DFT results

Crystal, Space group, System, Functional, Remark, Result, experimental value
tetragonal InAgCu2Sn8, I4/mmm, -, optB86b-vdW, doubtful: it includes the strain energy of another functional's geometry, E_form 0.04 eV atom⁻¹, -
monoclinic Ag2Zn2TeO6, C2/m, pressure: 16 GPa, DFT-r2SCAN, -, average volume per atom 11.4 Å3/atom, -
wurtzite BeSe, P63mc, -, DD-r²SCANH, -, calculated smallest valence-to-conduction band gap at the same k-point 5.557 eV, "BeSe (zincblende, F-43m): smallest direct gap 5.5 eV (direct gap at zone centre)"
inverse spinel MgGa2O4, Imma, -, DFT-r2SCAN, -, lowest optical phonon frequency at Γ (imaginary shown as negative) 146.5 cm^-1; Tr(κL)/3 at room temperature 29.47 W/m-K; mean κ_lat of the monoisotopic crystal at room temperature 29.94 W/m-K, "MgGa2O4 (spinel, Fd-3m): thermal conductivity 16.26 W/(m K) (single crystal, 298 K)"
tetragonal BeAg2I4, I-42m, -, GFN1-xTB (tight binding), without LO-TO splitting, highest Γ-point phonon frequency 523 cm^-1, -
orthorhombic BaZn2O3, Immm, -, DFT-PBEsol, -, B0 126 GPa, -
tetragonal AgCuZnSiTe4, I-4, -, DFT-r2SCAN, -, D_calc 5.704 g/cc; nearest-neighbor distance averaged over all atoms 2.599 Å; lattice parameter a 6.072 Å; unit-cell edge length c 12.24 Å; average nearest-neighbor distance at the 4-coordinate Si site 2.559 Å, -
zircon-type HfSiO4, -, uniaxially strained by +0.5% along [001], DFT-HSE06, -, calculated band gap 7.23 eV, unstrained HfSiO4 (amorphous): band gap 6.0 eV
Ti2W3C2N3, P3m1, -, PBEsol+DMFT, -, calculated band gap 0.00 eV, -
tetragonal In3Sc2Au2Zn, P-4m2, cell parameters taken from Mg3Sc2Au2Zn, r²SCAN+SOC, -, "near-Fermi-level density of states (DOS, window half-width ≈ 0.2 eV) 0.433 states/eV per atom", -
L12-ordered NiPt3, -, -, HSE12s, doubtful, average volume per atom 14.4 Å3/atom, -
triclinic Al3GaPAs2Sb, P1, -, SevenNet-0+D3(BJ) (machine-learned potential), -, average volume per atom 23.3 Å3/atom, -
trigonal Ga2AlAsSb2, P3m1, -, PET-OMat-S (machine-learned potential), -, C44 26.49 GPa; Hill-averaged Poisson ratio 0.248; empirical-model Hv 4.487 GPa; polycrystalline longitudinal sound velocity 4.310 km s⁻¹; transverse sound velocity vt of the polycrystalline aggregate 2.494 km s⁻¹; elastic Debye temperature θD 271.1 K, -
monoclinic La2NdYPd4, Cm, -, LDA+U+SOC, -, net magnetic moment μ 0.39 Bohr magnetons per atom, -
Bi4O7, P-1, -3% biaxial strain in the (100) plane, DFT-r2SCAN, -, lattice parameter a 6.873 Å; cell length b 6.796 Å; unit-cell edge length c 7.583 Å; D_calc 9.525 g/cc; nearest-neighbor distance averaged over all atoms 2.132 Å; shortest Bi–neighbor distance in the first coordination shell 2.073 Å, "Bi4O7 (P-1): a = 6.725, b = 6.995, c = 7.796 Å (295 K, synchrotron and neutron powder diffraction, on the paper's own axes)"
SrBi2HfO6, R3, at 4 GPa, GW (G0W0@HSE06), -, calculated smallest valence-to-conduction band gap at the same k-point 4.480 eV, -
ScYPt2, Amm2, -, DFT-r2SCAN, -, D_calc 10.65 g/cc; nearest-neighbor distance averaged over all atoms 2.800 Å; lattice parameter a 4.409 Å; cell length b 3.626 Å; unit-cell edge length c 10.22 Å; average nearest-neighbor distance at the 7-coordinate Sc site 2.893 Å, -
MgNi2In, P4/mmm, -, DFT-HSE06, -, average volume per atom 14.4 Å3/atom, -
A15 V3Ge, -, uniaxially strained by -1.5% along [001], DFT-PBEsol, -, D_calc 7.215 g/cc; nearest-neighbor distance averaged over all atoms 2.387 Å; longest V bond length in the first coordination shell 2.900 Å; average transverse strain 0.575 %, -
monoclinic InBiTe2, C2/m, -, DFT-HSE06, doubtful: the gap is so narrow that the bands may be inverted, electron band mass 0.07 m_0, -
MgNaAgSnS4, I-4, -, DD-r²SCANH, -, calculated band gap 3.31 eV, -
tetragonal KAuC2, P4_2/mmc, "+2.4% biaxial strain in (001), no Poisson relaxation", DFT-PBEsol, -, elastic strain energy 19.20 meV atom⁻¹; mean in-plane stress σ∥ (positive = tensile) 4.910 GPa, -
cubic CaHfF6, -, -, SevenNet-l3i5 (machine-learned potential), -, E_form -3.96 eV atom⁻¹, -
TiPdIn, P63/mmc, -, MACE-MPA-0 (machine-learned potential), -, lowest optical phonon frequency at Γ (imaginary shown as negative) 22.88 cm^-1, -